Simulation summary

DFT (LDA) predicts that Sn₂S₂SeTe (P3m1) (under +1% of biaxial strain in the (0001) plane (on the ordered crystal's own axes)) has an electronic DOS in a window of about ±0.4 eV centered on the Fermi energy of 0.261 states/eV per atom.
vdW-DF-cx gives the Al₃PAs₂(112̄0) surface (P3m1) (9.9 Å film) (remark: doubtful: it includes the strain energy of another functional's geometry) a surface energy per unit area of 1.01 J m⁻².
DFT (PBEsol) gives the (001) surface of CaMgO4 (P21/c) (5.2 Å film) an IP of 4.67 eV.
DFT (PBEsol) predicts that nitrogen substituting for oxygen (4-fold site) in RhAlO₃ (P6₃/mmc) (16.7% N) (remark: doubtful: the moment doesn't fit the electron count, so bands are partly filled on this k-mesh) has a calculated max. energy gap near EF of 1.479 eV and a calculated electronic gap between occupied and empty levels of 0.000 eV.
SevenNet-0 (machine-learned potential) predicts that a neutral Te-on-Ca antisite (next to 6 Te) in Ca4Te3Se (Pm-3m) (32-atom cell, from the pure elements) has a formation energy of 3.86 eV.
DFT (r2SCAN) predicts that a neutral bismuth-on-copper antisite in BiCuSeO (P4/nmm) (32-atom cell, from the pure elements) has a formation energy of 3.31 eV.
PBE+D3(BJ) predicts that a sheet of Al₂InGaTeSe₃ (Cm) (1 layer) (remark: doubtful) has a conduction band minimum below the vacuum level of 3.91 eV.
DFT (PBE) gives MoNiSi (F4̄3m) a calculated bandgap of 0.00 eV.
DFT (LDA) predicts that a sheet of TiSnS₄ (P2/m) (1 layer) has a vacuum work function of 6.28 eV.
DFT (r2SCAN) predicts that a neutral germanium vacancy (site 3 of 3) in Nb₂Mo₂Ge₃Si₅ (Amm2) (36-atom cell) has an average outward movement of the atoms coordinating the defect site of 0.005 Å and a largest displacement magnitude among host-lattice atoms of 0.080 Å.
DFT (LDA) predicts that YNiPt4 (Cmmm) has a formation energy from the elements of -0.66 eV per atom.
PET-OMat-S (machine-learned potential) gives SnSi₂Ge₃ (I4̄m2) a Voigt–Reuss–Hill shear modulus of 38.64 GPa, a polycrystalline Young's modulus (Hill) of 95.36 GPa, an elastic modulus C11 of 116.7 GPa, an elastic modulus C12 of 21.78 GPa, an elastic modulus C13 of 41.26 GPa and an elastic modulus C33 of 95.73 GPa.
DFT (PBEsol) predicts that ordered Hf₁.₅Zr₀.₅Ga (Fmm2) has a formation energy from the elements of -0.46 eV per atom.
SevenNet-l3i5+D3(BJ) (machine-learned potential) gives the ZrO₂(010) surface (Pca2₁) (5.1 Å film) a surface energy per unit area of 1.78 J m⁻². When ZrO2 (monoclinic, P21/c) is measured, the mean surface energy is 2.9 J/m² (surface enthalpy, hydrated surface, averaged over facets, calorimetry on nanoparticles).
HSE06@PBE predicts that the Sr₂CaF₆(112̄0) surface (P3̄m1) (7.9 Å film) has a conduction band minimum below the vacuum level of 0.78 eV.
DFT (PBEsol) predicts that Na₅LiC₆ (Imm2) has a V/N of 16.6 Å³ per atom.
DFT (PBEsol) predicts that TiSiGe (P2/c) has a calculated bandgap of 0.00 eV.
DFT (PBE) gives a neutral interstitial oxygen atom in L12 NbRu₃ (32-atom cell) a largest displacement magnitude among host-lattice atoms of 0.181 Å.
DFT (r2SCAN) gives nickel substituting for lithium in NaCl-type LiH (6.25% Ni) a M_tot per cell of 1 μB and a largest local magnetic moment (spin contribution) of 0.773 μB.
DFT (r2SCAN) predicts that Y₂TaNbO₈ (C2) has an a-axis lattice constant of 7.022 Å, a b lattice parameter of 10.97 Å and a lattice parameter c of 5.072 Å.
SevenNet-0 (machine-learned potential) gives CoRhAl₂ (P4/mmm) a V/N of 12.7 Å³ per atom.
HSE06@PBE predicts that the ordered Mg₀.₅Zn₀.₅O(112̄0) surface (P3m1) (4.9 Å film) has an IP of 7.02 eV.
PET-OMAD-S (machine-learned potential) predicts that a neutral silicon vacancy (site 1 of 2) in ordered Pd₂Ge₀.₅Si₀.₅ (P6̄) (36-atom cell, from the pure elements) has a formation energy of 2.78 eV.
DFT (PBEsol) gives delafossite CuInO2 (R-3m) an a-axis lattice constant of 3.309 Å, a lattice parameter c of 17.26 Å, a density of 6.404 g/cc, an average distance from each atom to its closest neighbor of 1.910 Å and an In–neighbour distance averaged over the 6 closest atoms of 2.183 Å. As measured, it has a = 3.292, c = 17.388 Å (diffraction).